Within mBEEF, Pd₅Mg (space group P-62m, hexagonal) (remark: doubtful) is found to have a N(E) within ~0.2 eV of E_F of 1.186 states/eV per atom.
Within r2SCAN+SOC, rock-salt HfN (under uniaxial strain of +1.6% in the [111] direction) is found to have a N(E) within ~0.2 eV of E_F of 0.292 states/eV per atom, a Fermi velocity averaged over the Fermi surface of 10.95 10⁵ m/s, a direction-averaged ω_p of 9.115 eV, a bare in-plane plasma frequency ω_p,ab of 9.117 eV, a Drude plasma energy ħω_p along the c axis of 9.111 eV and a ρ_0λ averaged over transport directions of 6.827 10⁻¹⁶ Ω m². Experiment gives HfN (Fm-3m) a plasma energy of 8.01 eV (film, 295 K, Drude-Lorentz fit to published optical spectra), a plasma energy of 7.3 eV (film, 295 K, Drude-Lorentz fit to published optical spectra) and a plasma energy of 8.09 eV (film, 295 K, Drude-Lorentz fit to published optical spectra).